Computed values

cristobalite-type boron arsenate (space group I-4, No. 82), external pressure of 5 GPa by DFT-PBEsol -> lattice parameter a 4.329 Å, unit cell dimension c 6.787 Å, ρ 3.910 g/cm³, avg. NN distance rNN 1.506 Å, minimum first-shell coordination distance d_min of As 1.709 Å, maximum first-shell As–neighbour separation r_max 1.709 Å [experimental value: BAsO4 (tetragonal, I-4) at ambient pressure: a = 4.467, c = 6.79 Å, density = 3.64 g/cm³ (298 K)]
NaAlGe (space group P4/nmm) by DFT-PBEsol -> lattice parameter a 4.146 Å, unit cell dimension c 7.353 Å, ρ 3.221 g/cm³, avg. NN distance rNN 2.777 Å [experimental value: a = 4.163, c = 7.415 Å (anti-PbFCl type, tetragonal, XRD)]
rutile SnO2 (space group P42/mnm), at 6 GPa by DFT-PBEsol -> lattice parameter a 4.717 Å, unit cell dimension c 3.204 Å, ρ 7.021 g/cm³, avg. NN distance rNN 2.041 Å, minimum first-shell coordination distance d_min of O 2.041 Å, maximum first-shell O–neighbour separation r_max 2.060 Å [experimental value: SnO2 (P42/mnm) at ambient pressure: density = 6.99 g/cm³; SnO2 (tetragonal, P42/mnm) at ambient pressure: a = 4.737, c = 3.186 Å]
rock-salt ZnO (space group Fm-3m), at 6 GPa by DFT-PBEsol -> lattice parameter a 4.232 Å, ρ 7.133 g/cm³, avg. NN distance rNN 2.116 Å, minimum first-shell coordination distance d_min of O 2.116 Å, maximum first-shell O–neighbour separation r_max 2.116 Å, ΔV/V0 -2.948 % [experimental value: ZnO (rock salt, Fm-3m): a = 4.28 Å (high-pressure allotrope); ZnO (rock salt, Fm-3m) at ambient pressure: density = 6.91 g/cm³]
rock-salt CaO (space group Fm-3m) by DFT-PBEsol -> lattice parameter a 4.768 Å, ρ 3.436 g/cm³, avg. NN distance rNN 2.384 Å, average nearest-neighbor distance around O (CN = 6) 2.384 Å [experimental value: a = 4.81 Å (face-centred cubic), density = 3300 kg/m³, or 3.3 g/cm³ (cubic, 293 K)]
rock salt zirconium carbide, external pressure of 16 GPa by DFT-PBEsol -> lattice parameter a 4.579 Å, ρ 7.142 g/cm³, avg. NN distance rNN 2.289 Å, minimum first-shell coordination distance d_min of C 2.289 Å, maximum first-shell C–neighbour separation r_max 2.289 Å, ΔV/V0 -5.837 % [experimental value: ZrC (Fm-3m) at ambient pressure: a = 4.692 Å, density = 6730 kg/m³]
CuAu-ordered GaP0.5As0.5 (space group P-4m2, No. 115) by DFT-PBEsol -> lattice parameter a 3.923 Å, unit cell dimension c 5.545 Å, ρ 4.775 g/cm³, avg. NN distance rNN 2.387 Å, minimum first-shell coordination distance d_min of Ga 2.373 Å, maximum first-shell Ga–neighbour separation r_max 2.432 Å
Al2PSb (space group P3m1), at 2 GPa by DFT-PBEsol -> lattice parameter a 4.054 Å, unit cell dimension c 6.713 Å, ρ 3.592 g/cm³, avg. NN distance rNN 2.430 Å, minimum first-shell coordination distance d_min of Al 2.359 Å, maximum first-shell Al–neighbour separation r_max 2.637 Å
diamond (carbon), external pressure of 12 GPa by DFT-PBEsol -> lattice parameter a 3.527 Å, ρ 3.638 g/cm³, avg. NN distance rNN 1.527 Å, minimum first-shell coordination distance d_min of C 1.527 Å, maximum first-shell C–neighbour separation r_max 1.527 Å, ΔV/V0 -2.509 % [experimental value: C (diamond, Fd-3m) at ambient pressure: a = 3.567 Å (natural diamond), density = 3.52 g/cm³ (CVD)]
calcium carbide-I, [110] axis strained uniaxially by +1.5% by DFT (r2SCAN) -> lattice parameter a 3.897 Å, unit cell dimension c 6.400 Å, ρ 2.191 g/cm³, avg. NN distance rNN 1.694 Å, minimum first-shell coordination distance d_min of C 1.254 Å, maximum first-shell C–neighbour separation r_max 1.254 Å [experimental value: unstrained CaC2 (C11, CaC2 type, I4/mmm): a = 3.87, c = 6.37 Å (form stable below 480 C); unstrained CaC2 (tetragonal, I4/mmm): density = 2.22 g/cm³ (298 K)]
zinc blende ZnSe, biaxial ε∥ = +2%, (111) plane by DFT-PBEsol -> lattice parameter a 5.682 Å, ρ 5.230 g/cm³, avg. NN distance rNN 2.443 Å, minimum first-shell coordination distance d_min of Se 2.443 Å, maximum first-shell Se–neighbour separation r_max 2.467 Å, strain perpendicular to the (111) plane -1.287 % [experimental value: unstrained ZnSe (F-43m): density = 5.27 g/cm³ (300 K); unstrained ZnSe (zincblende (B3), F-43m): a = 5.655 Å]
defect chalcopyrite zinc indium selenide by DFT-PBEsol -> lattice parameter a 5.678 Å, unit cell dimension c 11.51 Å, ρ 5.469 g/cm³, avg. NN distance rNN 2.503 Å [experimental value: a = 5.711, c = 11.42 Å (defect chalcopyrite, 298 K), density = 5.44 g/cm³ (defect chalcopyrite)]
MgZnSe2 (space group R-3m), -3.6% uniaxial strain along [0001] by DFT-PBEsol -> lattice parameter a 3.827 Å, unit cell dimension c 17.92 Å, ρ 5.428 g/cm³, avg. NN distance rNN 2.651 Å, minimum first-shell coordination distance d_min of Mg 2.700 Å, maximum first-shell Mg–neighbour separation r_max 2.700 Å
L10 PdCd by DFT (r2SCAN) -> lattice parameter a 3.039 Å, unit cell dimension c 3.693 Å, ρ 10.65 g/cm³, avg. NN distance rNN 2.833 Å [experimental value: a = 3.032, c = 3.623 Å (296 K, powder XRD)]
As2 B1 Ga1 (space group R3m, No. 160) by DFT (r2SCAN) -> lattice parameter a 3.696 Å, unit cell dimension c 18.40 Å, ρ 5.271 g/cm³, avg. NN distance rNN 2.179 Å, minimum first-shell coordination distance d_min of As 2.069 Å, maximum first-shell As–neighbour separation r_max 2.436 Å
cubic mercuric fluoride by DFT (r2SCAN) -> lattice parameter a 5.561 Å, ρ 9.216 g/cm³, avg. NN distance rNN 2.408 Å, minimum first-shell coordination distance d_min of F 2.408 Å, maximum first-shell F–neighbour separation r_max 2.408 Å [experimental value: a = 5.55 Å (fluorite type (C1))]
In1 Na1 Se2 (space group R-3m, No. 166), external pressure of 4 GPa by DFT-PBEsol -> lattice parameter a 3.889 Å, unit cell dimension c 20.11 Å, ρ 5.592 g/cm³, avg. NN distance rNN 2.762 Å, minimum first-shell coordination distance d_min of Na 2.888 Å, maximum first-shell Na–neighbour separation r_max 2.888 Å [experimental value: In1 Na1 Se2 (CsCl2I type, R-3m) at ambient pressure: a = 3.972, c = 20.89 Å]
hexagonal-diamond Ge (space group P63/mmc), at 6 GPa by DFT-PBEsol -> lattice parameter a 3.897 Å, unit cell dimension c 6.430 Å, ρ 5.704 g/cm³, avg. NN distance rNN 2.392 Å, minimum first-shell coordination distance d_min of Ge 2.392 Å, maximum first-shell Ge–neighbour separation r_max 2.404 Å [experimental value: Ge (P63/mmc): a = 3.986, c = 6.577 Å (nanostructure, synchrotron X-ray diffraction); Ge (diamond cubic, Fd-3m) at ambient pressure: density = 5.36 g/cm³]
NaMgAs (space group P4/nmm) by DFT-PBEsol -> lattice parameter a 4.376 Å, unit cell dimension c 7.119 Å, ρ 2.978 g/cm³, avg. NN distance rNN 2.775 Å, minimum first-shell coordination distance d_min of Na 2.960 Å, maximum first-shell Na–neighbour separation r_max 3.634 Å [experimental value: a = 4.422, c = 7.138 Å (diffraction)]
zinc blende aluminum arsenide by DFT-PBEsol -> lattice parameter a 5.682 Å, ρ 3.690 g/cm³, avg. NN distance rNN 2.460 Å, average nearest-neighbor distance around Al (CN = 4) 2.460 Å [experimental value: a = 5.66 Å (zincblende, 291 K), density = 3.76 g/cm³ (cubic, 300 K)]
α-molybdenum diboride (space group P6/mmm, No. 191), external pressure of 12 GPa by DFT-PBEsol -> lattice parameter a 2.987 Å, unit cell dimension c 3.233 Å, ρ 7.815 g/cm³, avg. NN distance rNN 1.938 Å, minimum first-shell coordination distance d_min of Mo 2.364 Å, maximum first-shell Mo–neighbour separation r_max 2.364 Å [experimental value: MoB2 (AlB2 type, P6/mmm) at ambient pressure: density = 7.78 g/cm³ (X-ray density); MoB2 (C32, P6/mmm) at ambient pressure: a = 3.05, c = 3.11 Å]
zircon lutetium orthovanadate by DFT-PBEsol -> lattice parameter a 7.018 Å, unit cell dimension c 6.187 Å, ρ 6.319 g/cm³, avg. NN distance rNN 1.798 Å, average nearest-neighbor distance around Lu (CN = 8) 2.318 Å [experimental value: a = 7.024, c = 6.229 Å (zircon-type, single crystal, 296 K, single-crystal X-ray diffraction), density = 6.266 g/cm³ (zircon-type, single crystal, 296 K, X-ray density, single-crystal X-ray diffraction)]
B2 ScAg (space group Pm-3m, No. 221) by DFT-PBEsol -> lattice parameter a 3.381 Å, ρ 6.568 g/cm³, avg. NN distance rNN 2.928 Å [experimental value: a = 3.412 Å (diffraction)]
Sr2NBr (strontium nitride bromide) (space group R-3m, No. 166) by DFT-PBEsol -> lattice parameter a 3.892 Å, unit cell dimension c 21.83 Å, ρ 4.681 g/cm³, avg. NN distance rNN 2.764 Å [experimental value: a = 3.932, c = 21.838 Å (diffraction)]